Simulation summary

[PBEsol] monoclinic La₂AsSe (C2/c, monoclinic): formation enthalpy = -1.83 eV per atom
[SG4] rhombohedral BaSrRhGe (R3m, rhombohedral): mean atomic volume = 34.0 A^3/atom
[HSE06] alpha-manganese dioxide (remark: not the ground state): magnetic moment = 1.00 μB per atom
[r2SCAN] orthorhombic NbIrCo₂ (Amm2, orthorhombic): mean atomic volume = 12.9 A^3/atom
[MVS] monoclinic Pd₃Co₂In₂ (C2/m, monoclinic), biaxial ε_∥ = -3%, (100) plane: spin polarization around the Fermi energy = -55.28 %, largest on-site spin moment = 1.869 Bohr magnetons
[PET-OMat-S (machine-learned potential)] trigonal Gd₂Pd₆In (P-3m1, trigonal), +0.75% uniaxial deformation along [0001]: mean atomic volume = 19.5 A^3/atom
[PET-MAD-S 1.6+D3(BJ) (machine-learned potential)] monoclinic C₂₈H₁₆N₂ (C2/c, monoclinic), at a pressure of 3 GPa: mean atomic volume = 8.7 A^3/atom; vs expt.: C28H16N2 (C2/c) at ambient pressure: volume = 10.38 Å³/atom (190 K, diffraction)
[r2SCAN] Sr2Au4AgSn3 (P-4m2): mean atomic volume = 24.6 A^3/atom
[HSE06+D3(BJ)] monoclinic C₄Se₆ (P2₁/c, monoclinic): calculated direct band gap = 1.825 eV, harmonic mean of the directional hole effective masses = 1.384 m_e
[PBEsol] hexagonal CsTiI₃ (P6₃/mmc, hexagonal): D(E) averaged from about 0.2 eV below to about 0.2 eV above E_F = 0.773 states/eV per atom, spin polarization around the Fermi energy = 82.56 %, largest on-site spin moment = 1.046 Bohr magnetons
[PBEsol] cubic Rb₃RuH₆ (Fm-3m, cubic), at a pressure of 3 GPa: mean atomic volume = 14.9 A^3/atom
[r2SCAN0] tetragonal Cs₂SeCl₂Br₄ (I4/mmm, tetragonal): calculated band gap = 3.53 eV
[r2SCAN] tetragonal Nb₃Ga₂ (P4/mbm, tetragonal), lattice fixed to that of Hf₃Ga₂: calculated band gap = 0.00 eV
[r2SCAN-L] tetragonal CsKCuBrCl₆ (P4/nmm, tetragonal): calculated band gap = 0.70 eV
[LDA] orthorhombic CaIrGaSn (Cmc2₁, orthorhombic), at a pressure of 2 GPa: calculated band gap = 0.00 eV
[PBEsol] monoclinic ScY₂AlGaN₅ (Cm, monoclinic): calculated direct band gap = 2.285 eV
[r2SCAN+rVV10] C16H22Br6F2N2Pb (P-1): formation enthalpy = -0.35 eV per atom
[HISS] HfTiNi2Ge4 (P4mm): lowest ω_opt(Γ) (< 0 if imaginary) = 91.00 cm-1
[optPBE-vdW] Pd2CoSn4 (C2/m): formation enthalpy = -0.24 eV per atom
[PBEsol] tetragonal TaMoCo₄Al₂ (P4/mmm, tetragonal), biaxial ε_∥ = +0.75%, (001) plane: calculated band gap = 0.00 eV
[HSE06] Rh2Ga2Sn (P-3m1): formation enthalpy = -0.63 eV per atom
[SevenNet-l3i5 (machine-learned potential)] monoclinic SnBiSe₂ (P2₁/m, monoclinic) (remark: doubtful: it relaxed to a cell whose proportions differ from the given one's by over 8%): lowest ω_opt(Γ) (< 0 if imaginary) = -62.83 cm-1
[PET-OMat-S (machine-learned potential)] Ta4V6GaSi (P-3m1) (remark: without LO-TO splitting): top zone-centre optical mode = 404 cm-1
[r2SCAN+rVV10] monoclinic SnSTe (P2/m, monoclinic): unit cell dimension a = 6.484 Å, length of lattice vector b = 3.887 Å, cell parameter along the c axis = 6.692 Å, calculated density = 5.495 g/cc, ⟨d_NN⟩ = 2.711 Å, interaxial angle β in the conventional cell = 94.23 degrees